First-principles data

* cubic Heusler Ni2MnGa: BEEF-vdW volume 13 Å³ per atom
* tetragonal pentatantalum trisilicide: PBE+D3 volume 16 Å³ per atom; vs lab value: volume 15.76 Å³/atom (diffraction)
* cubic titanium dihydride: r²SCANh volume 7 Å³ per atom; vs lab value: volume 7.25 Å³/atom (diffraction)
* CsCl-type CsI (Pm-3m): HSE06+D3 volume 45 Å³ per atom; vs lab value: volume 47.62 Å³/atom (diffraction)
* hexagonal Co2Al5 (P6_3/mmc, hexagonal): PBE0 volume 13 Å³ per atom; vs lab value: volume 13.67 Å³/atom (diffraction)
* Mo3Sb7 (Im-3m): r²SCAN0 volume 22 Å³ per atom
* tetragonal LaPd2As2 (I4/mmm, tetragonal): r²SCAN+rVV10 volume 19 Å³ per atom
* orthorhombic BaHo2ZnO5 (Pnma, orthorhombic): r²SCAN+D4 volume 14 Å³ per atom; vs lab value: volume 13.87 Å³/atom (diffraction)
* beta-disodium disulfide (P6_3/mmc, hexagonal): BEEF-vdW volume 23 Å³ per atom; vs lab value: Na2S2 (R-3m): volume 26.23 Å³/atom (diffraction)
* zinc-blende ZnSe (F-43m, cubic): B3LYP volume 24 Å³ per atom; vs lab value: volume 22.76 Å³/atom (diffraction)
* K2Zn(CN)4 (Fd-3m): HSE06 volume 23 Å³ per atom; vs lab value: volume 22.41 Å³/atom (diffraction)
* orthorhombic platinum silicide: vdW-DF3-opt2 volume 15 Å³ per atom; vs lab value: volume 14.79 Å³/atom (diffraction)
* hexagonal RhPb (P6/mmm, hexagonal): PET-OMATPES (a learned potential that was trained on r²SCAN), at its own relaxed structure and not DFT's volume 21 Å³ per atom; vs lab value: volume 20.61 Å³/atom (diffraction)
* rock-salt uranium monoxide: HSEsol volume 14 Å³ per atom; vs lab value: volume 14.89 Å³/atom (diffraction)
* powellite (calcium molybdate): PBE+D3 volume 13 Å³ per atom; vs lab value: volume 12.99 Å³/atom (298 K, diffraction)
* C15 ErPt2: HSEsol volume 18 Å³ per atom; vs lab value: volume 18.11 Å³/atom (diffraction)
* trigonal Rb3Sb2Br9 (P-3m1, trigonal): PBEsol volume 36 Å³ per atom; vs lab value: volume 37.89 Å³/atom (diffraction)
* C15 CsBi2: vdW-DF3-opt2 volume 38 Å³ per atom
* orthorhombic lanthanum indate: PBE volume 14 Å³ per atom; vs lab value: volume 13.97 Å³/atom (295 K, diffraction)
* monoclinic K2FeGe3Se8 (P2_1, monoclinic): rev-vdW-DF2 volume 28 Å³ per atom; vs lab value: volume 28.22 Å³/atom (153 K, diffraction)
* monoclinic Na7Co2O6 (C2/c, monoclinic): optB88-vdW volume 14 Å³ per atom; vs lab value: volume 14.47 Å³/atom (diffraction)
* orthorhombic CeNiC2 (Amm2, orthorhombic): BLYP volume 14 Å³ per atom
* tetragonal Na3MoO4Cl (P4/nmm, tetragonal): revTPSS volume 17 Å³ per atom; vs lab value: volume 16.66 Å³/atom (296 K, diffraction)
* orthorhombic YGa (Cmcm, orthorhombic): PBE volume 24 Å³ per atom; vs lab value: volume 23.79 Å³/atom (diffraction)